[r²SCAN] tetragonal Ti2YLuO6 (P4/mmm): cell volume per atom = 11 Å³/atom
[GFN1-xTB (tight binding)] tetragonal CSi3 (P-4m2): cell volume per atom = 16 Å³/atom
[r²SCAN] rhombohedral SnCd2Pb2S5 (R3m): cell volume per atom = 24 Å³/atom
[MACE-MPA-0 (machine-learned potential)] cubic GaIn3P4 (P-43m): cell volume per atom = 25 Å³/atom
[rigid-ion Morse (force field)] tetragonal strontium titanium trioxide (P4/mbm): cell volume per atom = 12 Å³/atom [expt.: SrTiO3 (Pm-3m): volume = 11.85 Å³/atom (diffraction)]
[GGA-PBE] orthorhombic InNi2Sb (Immm): cell volume per atom = 17 Å³/atom
[GGA-PBEsol] trigonal MoW2O9 (P-3m1), (0001)-plane biaxial strain: -0.75%: cell volume per atom = 14 Å³/atom
[MACE-MPA-0 (machine-learned potential)] rhombohedral ZrBi2PbO6 (R32): cell volume per atom = 17 Å³/atom
[GGA-PBEsol] BaSnTi2O6 (Amm2): cell volume per atom = 13 Å³/atom
[rSCAN] GaAlN2 (P3m1): cell volume per atom = 11 Å³/atom
[GGA-PBE] rhombohedral GeSi13 (R3m): cell volume per atom = 21 Å³/atom
[DFT-LDA] SnSi7C8 (Pm): cell volume per atom = 11 Å³/atom
[GFN1-xTB (tight binding)] orthorhombic Al2GaPAs2 (Imm2): cell volume per atom = 22 Å³/atom
[rev-vdW-DF2] trigonal molybdenum sulfoselenide (P-3m1), (0001)-plane biaxial strain: +0.8%: cell volume per atom = 19 Å³/atom
[rev-vdW-DF2] hexagonal VSeTe (P-6m2): cell volume per atom = 22 Å³/atom
[PET-OMat-S+D3(BJ) (machine-learned potential)] trigonal In2SSe2 (P-3m1), (0001)-plane biaxial strain: -2%: cell volume per atom = 24 Å³/atom
[PET-OMat-S (machine-learned potential)] tetragonal NiTiSi2 (P4/mmm), (001)-plane biaxial strain: -2%: cell volume per atom = 13 Å³/atom
[GGA-PBE] orthorhombic GeWO5 (Amm2): cell volume per atom = 13 Å³/atom
[GGA-PBE] InAl2NAs2 (Imm2): cell volume per atom = 20 Å³/atom
[PW91] orthorhombic TaVO4 (Cmmm), at p = 10 GPa: cell volume per atom = 11 Å³/atom
[GGA-PBE] cubic Tl2MoKF6 (Fm-3m): cell volume per atom = 19 Å³/atom [expt.: volume = 18.09 Å³/atom (diffraction)]
[MACE-MPA-0+D3(BJ) (machine-learned potential)] hexagonal GaTlSeTe (P-6m2), at p = 1 GPa: cell volume per atom = 28 Å³/atom
[GGA-PBEsol] monoclinic AuNaH2O2 (Pm), at p = 8 GPa: cell volume per atom = 9 Å³/atom
[GGA-PBEsol] WC-type niobium(III) nitride (P-6m2): cell volume per atom = 11 Å³/atom [expt.: volume = 10.44 Å³/atom (diffraction)]
[MACE-MPA-0 (machine-learned potential)] tetragonal SnRuSr2O6 (I4/m), (001)-plane biaxial strain: +1.6%: cell volume per atom = 13 Å³/atom
[MACE-MPA-0 (machine-learned potential)] orthorhombic SnHf2GeO8 (Immm), (001)-plane biaxial strain: -2.4%: cell volume per atom = 11 Å³/atom
[GGA-PBEsol] monoclinic MoW3O12 (Cm), at p = 5 GPa: cell volume per atom = 14 Å³/atom
[GGA-PBEsol] hexagonal gadolinium sesquioxide (P-3m1): cell volume per atom = 14 Å³/atom [expt.: Gd2O3 (Ia-3): volume = 15.70 Å³/atom (diffraction)]
[GGA-PBEsol] rhombohedral Au2Ba3 (R-3), (0001)-plane biaxial strain: -2%: cell volume per atom = 35 Å³/atom
[GGA-PBEsol] 2H-SiC (P63mc), -0.5% uniaxial strain along [0001]: cell volume per atom = 10 Å³/atom [expt.: unstrained SiC (P63mc): volume = 10.34 Å³/atom (diffraction)]
[PET-OMat-S (machine-learned potential)] ZrTiSi2 (P21/m), +0.5% biaxial strain in the (100) plane: cell volume per atom = 17 Å³/atom
[r2SCAN+D3(BJ)] KNbO3 (P4mm), +1.6% uniaxial strain along [100]: cell volume per atom = 13 Å³/atom [expt.: unstrained KNbO3 (P4mm): volume = 12.98 Å³/atom (diffraction)]